First-principles data

Formula	Space group	Case	Functional	Remark	Result	expt.
SnS2	-	sheet	rev-vdW-DF2	-	CBM depth below vacuum 5.72 eV	-
CuAg	P2_1/m, no. 11	-	r²SCAN	-	smallest first-neighbour distance of copper 2.494 Å; maximum distance from Cu to its first-shell neighbors 3.034 Å	-
NbScO4	Cmmm, no. 65	-0.8% uniaxial strain along [100]	GW (G0W0 from r²SCAN)	-	theoretical E_gap 3.67 eV	unstrained NbScO4 (monoclinic wolframite-type, P2/c): band gap = 4.8 eV (powder, UV-vis diffuse reflectance)
Au8Cr	I4/mmm, no. 139	-	rMS-RPBEl	doubtful: it includes the strain energy of another functional's geometry	formation energy per atom -0.04 eV per atom	-
TaAlN2O	P4mm, no. 99	at 10 GPa	MACE-MPA-0 (machine-learned potential)	doubtful: it relaxed to a cell whose proportions differ from the given one's by over 8%	shear modulus (VRH average) 89.28 GPa; Hill Young's modulus EH 232.8 GPa; elastic stiffness constant C11 351.6 GPa; elastic stiffness constant C12 81.94 GPa; elastic stiffness constant C13 141.5 GPa; elastic stiffness constant C33 351.1 GPa	-
Al2In3N5	C2/m, no. 12	-	evGW@r²SCAN	-	theoretical smallest direct gap 2.688 eV	Al0.40In0.60N (alloy, P63mc): optical gap = 2.3 eV (film, 298 K, apparent gap, high residual carrier concentration, optical transmittance)
Ga6Al2Hf	P6/mmm, no. 191	-	r²SCAN	-	mean atomic volume 17.0 Å³ per atom	-
W4Ta	I4/m, no. 87	-	GGA-PBEsol	-	electronic DOS in a window of about ±0.2 eV centered on the Fermi energy 0.373 states/eV per atom; shear modulus (VRH average) 138.8 GPa; Hill Young's modulus EH 360.6 GPa; elastic stiffness constant C11 487.7 GPa; elastic stiffness constant C12 212.4 GPa; elastic stiffness constant C13 196.4 GPa	Ta0.2W0.8 (alloy, Im-3m): Young's modulus = 321 GPa (polycrystal, powder metallurgy, read from smoothed curve)
GaAlBi2	P63mc	-	HSE06+D3(BJ)	doubtful: it includes the strain energy of another functional's geometry	formation energy per atom 0.26 eV per atom	-
LaHfNO2	Imma	at 2.5 GPa	r²SCAN	-	a-axis lattice constant 5.700 Å; cell length b 8.294 Å; c lattice constant 5.757 Å; crystal density 8.868 g/cm3; average nearest-neighbor distance 2.137 Å	-
Mo2SnC	R3m	-	MS2	-	electronic DOS in a window of about ±0.2 eV centered on the Fermi energy 0.708 states/eV per atom; Fermi velocity averaged over the Fermi surface 3.979 10⁵ m/s	-
TaNb3C4	Pm-3m	-	PET-MAD-S 1.6 (machine-learned potential)	-	formation energy per atom -0.71 eV per atom	-
Ta2Sr2O7	C2/m, no. 12	on the lattice of Sr2Bi2O7	evGW0@r²SCAN	-	theoretical smallest direct gap 6.218 eV	unstrained Ta2Sr2O7 (Cmcm): band gap = 4.5 eV
MgLi2Cl4	Cmmm, no. 65	-	HSE	-	theoretical E_gap 7.32 eV	-
Zr3Sr2O8	C2/m, no. 12	at 12 GPa	r²SCAN	-	mean atomic volume 14.1 Å³ per atom	-
PdBaPO6	P312, no. 149	-	BLYP	-	mean atomic volume 14.3 Å³ per atom	-